Computed values

NbRu2Al [Fm-3m] / LDA / mean atomic volume 14 Å3/atom; vs expt.: volume 14.43 Å³/atom (diffraction)
defect chalcopyrite zinc aluminum selenide, on the lattice of CdAl2Se4 / PET-OMAD-S (machine-learned potential) / bulk modulus 31 GPa; vs expt.: ZnAl2Se4 (defect chalcopyrite, I-4): bulk modulus 43.7 GPa (second-order Birch-Murnaghan fit, high-pressure X-ray diffraction)
cadmium germanium nitride [#166] / PBEsol (remark: doubtful) / static relative permittivity 49
rutile-type ruthenium oxide, +2% biaxial strain in the (001) plane / MACE-MPA-0 (machine-learned potential) / energy difference ΔE with respect to the unstrained lattice 5.962 meV/atom / mean in-plane normal stress in the tension-positive convention 4.313 GPa